DFT results

Heusler MnCo2Si (Fm-3m), +1.6% biaxial strain in the (001) plane / LDA / volume: 10.6 A^3/atom; vs experiment: unstrained MnCo2Si (Fm-3m): volume 11.09 Å³/atom (diffraction)
Ba2SrHf3O9 (P4/mmm), at a pressure of 1.5 GPa / PBEsol / volume: 14.1 A^3/atom
CaSb2RuO6 (R3) / PBEsol / volume: 14.0 A^3/atom
TiPdGe (P-6m2) / r²SCAN / volume: 15.3 A^3/atom; vs experiment: TiPdGe (P-62m): volume 15.52 Å³/atom (293 K, diffraction)
Sr2PtZn3Ga4 (P-4m2) / PBEsol / volume: 19.6 A^3/atom
Fe9Al8In4 (P1), (100)-plane biaxial strain: +1.5% / SevenNet-l3i5 (machine-learned potential) / volume: 15.2 A^3/atom
ScInAl2N4 (P4/mmm) / PBEsol / volume: 10.4 A^3/atom
TaCo6Ge5 (Cmmm) / PET-OMat-S (machine-learned potential) / volume: 12.8 A^3/atom